Q: What does HISS give for EuCuGa3 (space group I4mm) (remark: not the ground state)?
A: The density of states within about 0.2 eV of the Fermi level is 0.284 states/eV per atom, the spin polarisation near the Fermi level is 2.72 % and the largest spin moment on one atom is 6.942 μB.

Task: estimate the BEEF-vdW result for a K2NaZnF6(110) slab (space group Fm-3m) (d_slab = 5.9 Å).
Answer: density of states within about 0.2 eV of the Fermi level 0.730 states/eV per atom

Task: estimate the LDA result for a sheet of Ta2BSe2 (space group R-3m) (3 layers).
Answer: density of states within about 0.2 eV of the Fermi level 0.357 states/eV per atom

Task: estimate the HSE06 result for a Ta3NbMo2(110) slab (space group P4/mmm) (d_slab = 6.8 Å) (remark: doubtful).
Answer: density of states within about 0.2 eV of the Fermi level 0.801 states/eV per atom

Task: estimate the PBEsol result for the (110) face of Z phase (NbCrN) (d_slab = 10.6 Å).
Answer: density of states within about 0.2 eV of the Fermi level 0.478 states/eV per atom

Task: estimate the PBEsol result for Sc3Sb2Te (space group C2/m) (remark: doubtful: it relaxed to a cell whose proportions differ from the given one's by over 8%).
Answer: density of states within about 0.2 eV of the Fermi level 0.377 states/eV per atom, shear modulus (Hill average) 40.94 GPa, Young's modulus (Hill average) 103.1 GPa, Poisson's ratio (Hill average) 0.259, longitudinal speed of sound in a polycrystal 4.690 km/s and transverse speed of sound in a polycrystal 2.673 km/s

Q: What does r2SCAN+rVV10 give for the (100) surface of Ti5As2S (space group Pbam) (10.2 Å film)?
A: The density of states within about 0.2 eV of the Fermi level is 0.883 states/eV per atom.

Task: estimate the r2SCAN-L result for a Ti5NbRu6(001) slab (space group Immm) (d_slab = 19.5 Å).
Answer: density of states within about 0.2 eV of the Fermi level 0.525 states/eV per atom

In experiments on KMnSb (P4/nmm), the ordered moment is 4.1 μB (powder, for Mn, 11 K, neutron diffraction).
Task: estimate the PBEsol result for KMnSb (space group P4/nmm) (remark: not the ground state).
Answer: density of states within about 0.2 eV of the Fermi level 0.687 states/eV per atom, spin polarisation near the Fermi level -18.53 % and largest spin moment on one atom 3.596 μB

Q: What does r²SCAN give for the (10-10) surface of Sc4Rh2AuCu (space group R-3m) (6.6 Å film)?
A: The density of states within about 0.2 eV of the Fermi level is 0.692 states/eV per atom.

Q: What does HSE06 give for a ZrPdSi(10-10) slab (space group P-62m) (d_slab = 17.1 Å)?
A: The density of states within about 0.2 eV of the Fermi level is 0.326 states/eV per atom.

Q: What does r2SCAN+rVV10 give for Nb4CrN5 (space group I4/m)?
A: The density of states within about 0.2 eV of the Fermi level is 0.368 states/eV per atom, the spin polarisation near the Fermi level is 20.84 % and the largest spin moment on one atom is 2.539 μB.

Q: What does HSE06 give for a Ti7Mn2(001) slab (space group C2/m) (d_slab = 17.9 Å)?
A: The density of states within about 0.2 eV of the Fermi level is 0.769 states/eV per atom.

Task: estimate the r²SCAN result for a Mg2Au3Cu(010) slab (space group Cmmm) (d_slab = 6.7 Å).
Answer: density of states within about 0.2 eV of the Fermi level 0.369 states/eV per atom

Q: What does WC give for an AgCu2Al4(100) slab (space group I4mm) (d_slab = 6.9 Å) (remark: doubtful: the cell's symmetry or starting geometry may have kept it from a lower structure)?
A: The density of states within about 0.2 eV of the Fermi level is 0.381 states/eV per atom.

Q: What does PBEsol give for an Ir2O2F3(001) slab (space group C2/c) (d_slab = 8.1 Å)?
A: The density of states within about 0.2 eV of the Fermi level is 0.686 states/eV per atom.

Task: estimate the HSE06 result for MoCo3Al2 (space group P4/mmm).
Answer: density of states within about 0.2 eV of the Fermi level 0.180 states/eV per atom

Task: estimate the optB88-vdW result for a WMo2Ge6(010) slab (space group Immm) (d_slab = 4.1 Å).
Answer: density of states within about 0.2 eV of the Fermi level 1.243 states/eV per atom

Task: estimate the r²SCAN result for BaCa2Sn (space group Cmcm).
Answer: density of states within about 0.2 eV of the Fermi level 0.352 states/eV per atom

Q: What does HSE06 give for the (0001) surface of CuSe2 (space group P63/mmc) (9.7 Å film)?
A: The density of states within about 0.2 eV of the Fermi level is 0.554 states/eV per atom.

Q: What does HSE06 give for Ti4RuAlN2 (space group P-6m2)?
A: The density of states within about 0.2 eV of the Fermi level is 0.435 states/eV per atom.

Task: estimate the r²SCAN result for PtCu6 (space group R-3m).
Answer: density of states within about 0.2 eV of the Fermi level 0.291 states/eV per atom

Task: estimate the HISS result for a ScV4Ru5(110) slab (space group P4/mmm) (d_slab = 8.5 Å).
Answer: density of states within about 0.2 eV of the Fermi level 0.453 states/eV per atom

Task: estimate the LDA result for a MgPtAs(110) slab (space group F-43m) (d_slab = 8.6 Å).
Answer: density of states within about 0.2 eV of the Fermi level 0.379 states/eV per atom